DFT results

When cubic Fr2RbBiH6 (Fm-3m) is calculated with HSE12, the volume per atom is 24.8 A^3/atom.
When rhombohedral InGaY2N4 (R3m) (+2.4% uniaxial deformation along [11-20]) is calculated with PET-OMAD-S+D3(BJ) (machine-learned potential), the volume per atom is 15.4 A^3/atom.
We ran BEEF-vdW on tetragonal Ti2Au3 (P4/nmm) and found that its volume per atom is 17.5 A^3/atom.
We ran HSEsol on FrCs3Cl4 (Cmmm) and found that its volume per atom is 41.8 A^3/atom.
We ran OFR2 on rhombohedral MgCd5Se6 (R3) and found that its volume per atom is 27.8 A^3/atom.
When cubic NbIrPb (F-43m) is calculated with LDA, the volume per atom is 19.8 A^3/atom.
We ran PBEsol on Ru2RhCo (P2/m) and found that its volume per atom is 12.7 A^3/atom.
We ran SG4 on monoclinic ZrNb4 (C2/m) and found that its volume per atom is 18.3 A^3/atom.
When orthorhombic Mg2ZnS2Se (Cmc2_1) is calculated with r2SCAN, the volume per atom is 22.7 A^3/atom.
We ran HSE06 on tetragonal Ta2Ni4Al5Ge (I4/mmm) and found that its volume per atom is 13.4 A^3/atom.
When BaSrPdGa (R3m) (at 6 GPa) is calculated with r2SCAN, the volume per atom is 24.8 A^3/atom.
When CuAl (P2/m) is calculated with HSEsol, the volume per atom is 13.1 A^3/atom. Measurements on CuAl (C2/m) find a volume of 14.03 Å³/atom (diffraction).